Simulation summary

formula, space group, case, functional, remark, volume [Å³ per atom], experiment
CoSe3V, "P21/m, #11", -, PBEsol, -, 16.7, -
Nb3Ta2Mo2, R-3m, -, r2SCAN, -, 17.2, -
AsCu2PZr8, "P4/m, #83", periodic 2/2 multilayer, PBEsol, -, 18.5, -
AgAuCu4, "Amm2, #38", periodic 1/1 multilayer, PBEsol, -, 13.4, -
AsPRu3, "P3m1, #156", periodic 3/3 multilayer, PBEsol, -, 14.3, -
LaNi2In, Pmma, -, PBEsol, -, 18.7, -
CsRbCd2SbBi, Pmm2, 1 + 1 superlattice, PBEsol, -, 35.4, -
A15 Nb3Ge, Pm-3n, -, r2SCAN, -, 17.0, volume = 17.25 Å³/atom (diffraction)
Co4GeSiY2, "Amm2, #38", periodic 1/1 multilayer, r2SCAN, doubtful, 15.8, -
Lu2NbO8Ta, "C2, #5", periodic 1/1 multilayer, SevenNet-l3i5+D3(BJ) (machine-learned potential), -, 11.8, -
tetragonal perovskite lead titanium oxide, -, -, HSE06, -, 13.5, "volume = 12.62 Å³/atom (298 K, diffraction)"
Au2Hf3Ti3, "Pmmm, #47", periodic 1/1 multilayer, PBEsol, -, 18.3, -